First-principles data

| Formula | Symmetry | Case | experiment | Functional | Remark | Result |
|---|---|---|---|---|---|---|
| CrMnB8 | C2/m | - | - | LDA | - | magnetization M 0.04 μB/atom |
| WSSe | P3m1 | +1.5% uniaxial strain along [11-20], other dimensions held | - | GFN1-xTB (tight binding) | - | electron effective mass 0.56 m_0 |
| WGeO4 | Pnna | -1% biaxial strain in the (010) plane | - | GGA-PBE | - | volume 13.5 Å3/atom |
| FeCo7 | Fmmm | -3% biaxial strain in the (010) plane | - | GGA-PBE | - | distance from Fe to its farthest first-shell neighbor 2.513 Å; lattice strain Δd/d_0 of the (010) planes 3.666 % |
| WTaO4 | I-4m2 | at 12 GPa, started as F222 | - | r²SCAN | doubtful: it includes the strain energy of another functional's geometry | ΔH relative to I-4m2 0.020 meV per atom |
| ScSbNi2O6 | R3 | - | - | PBE+U | - | volume 11.2 Å3/atom |
| ZnO | - | +3% uniaxial strain along [0001], other dimensions held | - | GGA-PBEsol | - | strain energy 6.862 meV per atom; σ (uniaxial, tension positive) 6.452 GPa |
| HfZr2O6 | Immm | - | - | r²SCAN | - | heat of formation -3.70 eV per atom |
| Sr2TiRuO6 | I4/m | - | - | revPBE | - | D(E) averaged from about 0.2 eV below to about 0.2 eV above E_F 0.259 states/eV per atom; spin polarization near E_F -74.10 %; largest local spin magnetic moment μ_spin 1.248 Bohr magnetons |
| AsGaN2 | P3m1 | on the lattice of InGaN2 | - | MACE-MPA-0 (machine-learned potential) | without LO-TO splitting | ω_max(Γ) 534 1/cm |
| Cs3TaNb2O9 | P4mm | - | - | GGA-PBEsol | - | volumetric mass density 5.694 g/cc; average nearest-neighbor distance ⟨d_NN⟩ 2.107 Å; a-axis length 3.821 Å; c 18.17 Å; ⟨d_NN⟩ (Cs site, 12-fold coordination) 3.309 Å |
| altaite (PbTe) | - | - | smallest direct gap = 0.32 eV (rocksalt, 300 K, direct) | GGA-PBEsol | - | calculated minimum direct energy gap 0.650 eV |
| Y2GaAl3N6 | P3m1 | - | - | PET-OMAD-S+D3(BJ) (machine-learned potential) | - | wavenumber of the lowest-lying optical phonon at the Brillouin zone centre (negative if imaginary) 77.17 1/cm |
| Ge4SSe2Te | Pm | +0.5% biaxial strain in the (001) plane | - | HSE06@PBE | - | calculated minimum direct energy gap 1.154 eV |
| Mo | - | at 4.5 GPa | Mo (Im-3m) at ambient pressure: melting point = 2890 K (uncertain) | r²SCAN | - | D(E) averaged from about 0.2 eV below to about 0.2 eV above E_F 0.560 states/eV per atom; average v_F 8.514 10⁵ m/s; melting point 2997 K |
| Sn2SSe | Pmn21 | at 1.5 GPa | - | rVV10 | - | volume 26.2 Å3/atom |
| Ga2AlPAs2 | P3m1 | +0.75% biaxial strain in the (11-20) plane | - | LDA | - | volume 21.7 Å3/atom |
| TaAl | Cmmm | - | - | LDA | - | D(E) averaged from about 0.2 eV below to about 0.2 eV above E_F 0.351 states/eV per atom; average v_F 5.742 10⁵ m/s |
| GaAlAsSb | P3m1 | +1.8% shear strain between [1-100] and [0001] | - | LAK | - | strain energy 0.951 meV per atom; shear stress component 0.583 GPa |
| CoFe | Amm2 | -2.4% biaxial strain in the (100) plane | unstrained CoFe (Pm-3m): volume = 11.66 Å³/atom (diffraction) | GGA-PBEsol | - | volume 10.6 Å3/atom |
| ZrCd2 | I4/mmm | +1.5% biaxial strain in the (001) plane | - | PET-OMAD-S (machine-learned potential) | - | strain energy 2.224 meV per atom; mean in-plane normal stress in the tension-positive convention 1.037 GPa |
| CdTe | - | - | volume = 34.01 Å³/atom (diffraction) | GGA-PBE | - | volume 36.3 Å3/atom |
| In6Te2Se3S | Cm | -1.5% biaxial strain in the (010) plane | - | PBE+D3(BJ) | - | calculated band gap 0.31 eV |
| CdZnSe2 | P3m1 | - | - | Stillinger-Weber (force field) | - | G_H 30.09 GPa; polycrystalline Young's modulus (Hill) 77.38 GPa; ΔE (vs. R3m phase) 0.00 meV per atom; ν_H 0.286; isotropic aggregate V_P 4.250 km s⁻¹; polycrystalline transverse sound velocity 2.327 km s⁻¹ |